compound	symmetry	case	measured	functional	remark	result
SnMoS4	Cm	+3% (100) biaxial strain	-	rVV10	-	lattice parameter along the a axis 11.57 Å; cell parameter along the b axis 3.545 Å; c lattice constant 6.615 Å; ρ_calc 4.260 g/cm^3; average nearest-neighbor distance 2.472 Å; shortest bond length from Mo to its first coordination sphere 2.350 Å
zircon-type lutetium orthovanadate	I41/amd	-1% [110] uniaxial strain	LuVO4 (zircon-type, I41/amd): density = 6.266 g/cm³ (single crystal, 296 K, X-ray density, single-crystal X-ray diffraction); unstrained LuVO4 (I41/amd): a = 7.023, c = 6.231 Å (powder XRD at ambient conditions)	DFT-r2SCAN	-	lattice parameter along the a axis 7.006 Å; c lattice constant 6.220 Å; ρ_calc 6.308 g/cm^3; average nearest-neighbor distance 1.794 Å; shortest bond length from O to its first coordination sphere 1.705 Å; maximum first-shell bond length around oxygen 1.705 Å
CsVS2	C2/c	-2% [010] uniaxial strain	-	DFT-PBEsol	-	lattice parameter along the a axis 7.379 Å; cell parameter along the b axis 12.02 Å; c lattice constant 5.540 Å; ρ_calc 3.602 g/cm^3; average nearest-neighbor distance 2.549 Å; shortest bond length from S to its first coordination sphere 2.220 Å
BaZnTe2O7	Ama2	-	a = 5.55, b = 15.316, c = 7.31 Å (296 K, diffraction, on the paper's own axes)	DFT-r2SCAN	-	lattice parameter along the a axis 5.560 Å; cell parameter along the b axis 15.40 Å; c lattice constant 7.322 Å; ρ_calc 6.037 g/cm^3; average nearest-neighbor distance 1.994 Å; shortest bond length from Ba to its first coordination sphere 2.804 Å
Zn2STe	P3m1	+1% [11-20] uniaxial strain	-	DFT-HSE06	-	lattice parameter along the a axis 4.097 Å; c lattice constant 13.37 Å; ρ_calc 4.930 g/cm^3; average nearest-neighbor distance 2.449 Å; shortest bond length from Te to its first coordination sphere 2.585 Å; maximum first-shell bond length around tellurium 2.656 Å
PdSe	P42/mmc	-	PdSe (P42/m): density = 7.8 g/cm³	DFT-PBEsol	-	lattice parameter along the a axis 3.654 Å; c lattice constant 6.405 Å; ρ_calc 7.201 g/cm^3; average nearest-neighbor distance 2.429 Å; shortest bond length from Pd to its first coordination sphere 2.429 Å; maximum first-shell bond length around palladium 2.429 Å
GeSbSe3	R-3	+0.5% [1-100] uniaxial strain	-	r²SCAN+D3(BJ)	-	lattice parameter along the a axis 6.793 Å; c lattice constant 20.23 Å; ρ_calc 5.335 g/cm^3; average nearest-neighbor distance 2.478 Å; shortest bond length from Ge to its first coordination sphere 2.372 Å; maximum first-shell bond length around germanium 2.375 Å
CaCuF6	R-3	+0.8% biaxial strain in the (0001) plane	-	DFT-r2SCAN	doubtful: two programs disagree under PBEsol	lattice parameter along the a axis 5.056 Å